Calculated properties

PBEsol gives a Sn-on-Al substitution (SnAl) (site 2 of 3) in monoclinic GaAlN2 [Cm] (dopant: Sn, 11.1%) a cell length a of 11.70 Å, a b-axis length of 3.174 Å, a cell parameter along the c axis of 7.538 Å, a mean dopant–neighbour distance over the 4 closest atoms of 2.114 Å and a relative change in volume per atom of 3.121 %.
PBEsol gives the (111) surface of L12 Fe3Pt [Pm-3m] (8.5 Å film) a mean nearest-neighbour (NN) spacing of 2.568 Å, a slab thickness between the outermost nuclei of 6.362 Å and a separation of the closest pair of atoms of 2.542 Å.
MS2 gives a trigonal In3PAsSb(11-20) slab [P3m1] (film thickness 4.3 Å) an ionization energy of 5.18 eV.
mBJ gives Sb substituting for Mg in MgCd2Se3 [P21] (1 in 4) a net spin magnetic moment per cell of 1 Bohr magnetons and a highest spin magnetic moment among all atomic sites of 0.330 Bohr magnetons.
vdW-DF predicts that a neutral Cd vacancy defect (VCd) (site 2 of 2) in monoclinic Cd2Zn3S4Se [Cm] (30-atom supercell) (remark: doubtful: the moment doesn't fit the electron count, so bands are partly filled on this k-mesh) has a net spin magnetic moment per cell of 1.181 Bohr magnetons and a highest spin magnetic moment among all atomic sites of 0.273 Bohr magnetons.
LDA gives an orthorhombic WCu(110) slab [Cmme] (film thickness 10.2 Å) a calculated Eg of 0.00 eV.
PBEsol gives a β-Co(001) slab (film thickness 5.2 Å) a surface energy of 3.03 J/m². Experiment gives Co (Fm-3m) a mean surface energy of 2.282 J/m² (high temperature, near melting point).
PBE+D3(BJ) predicts that cubic KF [Fm-3m] has a calculated minimum direct energy gap of 6.315 eV. In the lab, it shows a band gap of 10.8 eV.
SevenNet-l3i5 (machine-learned potential) predicts that monoclinic YNbO4 [P2_1] has a lowest zone-centre optic mode frequency (negative when imaginary) of 79.54 cm⁻¹.
HSEsol predicts that a hexagonal Li2MgPb(0001) slab [P6_3/mmc] (film thickness 4.3 Å) has a calculated Eg of 0.73 eV.
PET-MAD-S 1.6+D3(BJ) (machine-learned potential) predicts that trigonal ZnSiN2 [P3m1] (remark: without LO-TO splitting) has a highest Γ-point phonon frequency of 1031 cm⁻¹.
PBE gives a cubic YB6(111) slab [Pm-3m] (film thickness 11.8 Å) a surface energy of 1.35 J/m².
r2SCAN+D3(BJ) predicts that trigonal HfSeS [P3m1] has a cell length a of 3.687 Å and a cell parameter along the c axis of 12.19 Å.
PBE predicts that a tetragonal SnSb(100) slab [P4/mmm] (film thickness 9.3 Å) has an electron work function of 4.06 eV.
PBEsol predicts that a (001) film of CdIn2 (about 8 Å thick ({111} on the underlying cubic axes), with Ga for the outermost In) has a mean nearest-neighbour (NN) spacing of 2.984 Å, a z_max − z_min of the atomic positions of 4.625 Å and a nearest-neighbour distance from a substitution site to the rest of the slab of 2.984 Å.
PBE predicts that V substituting for Zr in AlZr [P-6m2] (1 in 18) has a ΔE_sub of 0.57 eV.